Computed values

- CsCl-type MnNi: r2SCAN meta-GGA site magnetic moment (max.) 3.78 μB, saturation magnetisation μ_0M_s 2.25 T, magnitude of the spin polarization at the Fermi level 39 %, energy change from FM to the most stable non-FM ordering 141 meV per magnetic atom
- Hf2CoIn (Fm-3m): r2SCAN meta-GGA site magnetic moment (max.) 1.89 μB, saturation magnetisation μ_0M_s 0.00 T, magnitude of the spin polarization at the Fermi level 0.00 %, energy change from FM to the most stable non-FM ordering -16 meV per magnetic atom
- AlTi2O5 (Cmc21): r²SCAN+U site magnetic moment (max.) 0.61 μB, saturation magnetisation μ_0M_s 0.00 T, energy change from FM to the most stable non-FM ordering -3 meV per magnetic atom
- NiSeO4 (Cmcm): r²SCAN+U site magnetic moment (max.) 1.72 μB, saturation magnetisation μ_0M_s 0.00 T, energy change from FM to the most stable non-FM ordering -12 meV per magnetic atom
- monoclinic TaMoO₅ (C2/c): r²SCAN+U (remark: the magnetic order is undecided) site magnetic moment (max.) 0.54 μB, saturation magnetisation μ_0M_s 0.14 T, energy change from FM to the most stable non-FM ordering 0.0 meV per magnetic atom
- Cu2TcI6 (P21/c): r2SCAN meta-GGA site magnetic moment (max.) 2.18 μB, saturation magnetisation μ_0M_s 0.00 T, energy change from FM to the most stable non-FM ordering -30.9 meV per magnetic atom
- triclinic cupric tungstate: r2SCAN meta-GGA site magnetic moment (max.) 0.68 μB, saturation magnetisation μ_0M_s 0.00 T, energy change from FM to the most stable non-FM ordering -15 meV per magnetic atom [experiment: ordered moment = 0.67 μB (triclinic cuproscheelite, for Cu)]
- monoclinic MnGa₄O₈ (C2/m): r2SCAN meta-GGA (remark: the magnetic order is undecided) site magnetic moment (max.) 2.50 μB, saturation magnetisation μ_0M_s 0.25 T, energy change from FM to the most stable non-FM ordering 0.0 meV per magnetic atom